AlGeSe3 (R-3, #148) (carriers: electrons) was studied in a model fitted to full electron-phonon transport (PBEsol, on bands fitted to HSE06's), where its peak directionally averaged thermoelectric power factor for electrons, predicted by a model fit to full matrix elements equals 7.7 μW/(cm K²). GaAlO3 (R-3, #148) was studied in HSE06 hybrid DFT, where its calculated minimum direct band gap equals 6.17 eV and its calculated energy gap including spin-orbit interaction equals 6.04 eV. In the lab, GaAlO3 (alloy, R-3c) shows a band gap of 6.45 eV (film, XPS energy-loss onset). Within r²SCAN+rVV10, a (001)-oriented surface of KAu8Ga14 (I4/mmm, #139) (alternate slab termination) is found to have a surface energy γ of 0.79 J m⁻². MgV3O6 (P1, #1) was studied in r²SCAN+U, where its atomic volume equals 11.2 Å³/atom. Within r2SCAN meta-GGA, La2ThSc3Bi4Sb2 (C2/m, #12) is found to have a formation energy from the elements of -1.06 eV per atom. Be4TeO7 (P6_3mc, #186) was studied in r2SCAN meta-GGA, where its atomic volume equals 9.1 Å³/atom. Experiment gives Be4TeO7 (F-43m) a volume of 9.06 Å³/atom (diffraction). Within r2SCAN meta-GGA, TaVW5Re (R3m, #160) is found to have a formation energy from the elements of -0.14 eV per atom. InGa12AlN14 (R3) was studied in r2SCAN meta-GGA, where its B_0 equals 192 GPa.